Calculated properties

PET-MAD-S 1.6 (machine-learned potential) run on SrMgS2 (R-3m, no. 166), +1% uniaxial strain along [11-20] (remark: without LO-TO splitting) finished: highest phonon wavenumber at q = 0 (without LO–TO splitting) = 285 1/cm
PBE run on Ge4S7Se (R3m) finished: formation energy = -0.18 eV atom⁻¹
r2SCAN run on gamma-TiH (P42/mmc, no. 131), +2.4% biaxial strain in the (001) plane finished: DOS within ~0.2 eV of EF = 0.521 states/eV per atom, mean carrier speed at the Fermi energy = 2.785 10⁵ m/s, E_strain = 6.277 meV/atom, mean in-plane stress (negative in compression) = 4.266 GPa
PBE run on Na2PtO3 (Fddd, no. 70), -3% biaxial strain in the (001) plane finished: computed Eg^dir = 1.650 eV
HSE06 run on LaInSc2O6 (R3) finished: computed Eg^dir = 4.802 eV
PBE run on Pb2SeTe (Pm, no. 6), -3% biaxial strain in the (010) plane finished: volume = 31.6 Å3/atom
PBE run on Ge2TiSnO6 (P4mm, no. 99) finished: hole eff. mass (directional harmonic avg.) = 0.765 m_e
PBE+D3(BJ) run on VSe2 (R-3m, no. 166) finished: ρ_calc = 6.018 g/cc, mean nearest-neighbour (NN) spacing = 2.470 Å, unit cell dimension a = 3.281 Å, c-axis lattice parameter = 18.55 Å, ⟨dNN⟩ (V site, 6-fold coordination) = 2.470 Å
PBE run on Sc3NTe3 (P-62m) finished: formation energy = -1.27 eV atom⁻¹
r2SCAN run on IrPtGeSi (Pmn21, no. 31) finished: unit cell dimension a = 3.608 Å, unit-cell parameter b = 5.512 Å, c-axis lattice parameter = 6.137 Å, ρ_calc = 13.28 g/cc, mean nearest-neighbour (NN) spacing = 2.436 Å
r2SCAN run on SnGeO4 (P-421m, no. 113) finished: E − E(Cmmm ordering) = -10.05 meV/atom
PBE run on KLaSn2O6 (P4/mmm, no. 123) (remark: doubtful) finished: hole eff. mass (directional harmonic avg.) = 2.436 m_e
PBE+U run on Rb2AgMnF6 (Fm-3m) finished: unit cell dimension a = 8.749 Å
r²SCAN+D3(BJ) run on NbMoReWS8 (Pmm2, no. 25), +2% biaxial strain in the (010) plane finished: unit cell dimension a = 3.301 Å, unit-cell parameter b = 11.94 Å, c-axis lattice parameter = 5.659 Å, ρ_calc = 6.072 g/cc, mean nearest-neighbour (NN) spacing = 2.415 Å, minimum first-shell distance around W = 2.426 Å
HSEsol run on Hf3S4Se2 (P-3m1, no. 164), +0.75% shear strain between [0001] and [1-100] finished: computed electronic band gap = 0.71 eV
PBE run on MnZn3 (P4/mmm), +0.8% biaxial strain in the (001) plane finished: DOS within ~0.4 eV of EF = 0.412 states/eV per atom, largest on-site spin moment = 2.735 Bohr magnetons; vs expt.: unstrained MnZn3 (α): ordered moment = 2.5 μB (for Mn, neutron diffraction)
PBE run on ZnF2 (Fm-3m, no. 225) finished: wavenumber of the lowest-lying optical phonon at the Brillouin zone centre (negative if imaginary) = 171.0 1/cm, average high-frequency dielectric constant = 2.801, polarization-averaged long-wavelength refractive index = 1.674, ne − no = 0.000; vs expt.: ZnF2 (rutile, P42/mnm): refractive index = 1.497 (single crystal)
PBE run on GeInSbTe4, freestanding sheet finished: mean nearest-neighbour (NN) spacing = 2.967 Å, distance between the outermost atomic planes = 10.62 Å, unit cell dimension a = 4.285 Å, ⟨dNN⟩ (In site, 6-fold coordination) = 3.042 Å
SevenNet-l3i5 (machine-learned potential) run on wurtzite CdS, -2.4% uniaxial strain along [11-20], other dimensions held finished: E_strain = 3.501 meV/atom, σ (uniaxial, tension positive) = -1.797 GPa
LDA run on cubic LaAlO3 (Pm-3m), +0.75% biaxial strain in the (001) plane finished: volume = 10.6 Å3/atom; vs expt.: unstrained LaAlO3 (Pm-3m): volume = 11.08 Å³/atom (diffraction)
RPBE run on Si3GeSn2 (Cm) (remark: doubtful: it includes the strain energy of another functional's geometry) finished: formation energy = 0.13 eV atom⁻¹
PBEsol run on Nb2AsP (Cm), +1% uniaxial strain along [001] finished: longest As–X distance (X = first-shell neighbor) = 2.620 Å, average Poisson strain = -0.334 %
MACE-MPA-0 (machine-learned potential) run on Hg3S2Se (Cc, no. 9) finished: bulk modulus B = 45 GPa
PBE run on ScMg3 (Pm-3m, no. 221) finished: DOS within ~0.2 eV of EF = 0.915 states/eV per atom, G_VRH = 16.34 GPa, E_Hill = 43.55 GPa, C11 = 46.83 GPa, C12 = 41.67 GPa, C44 = 42.90 GPa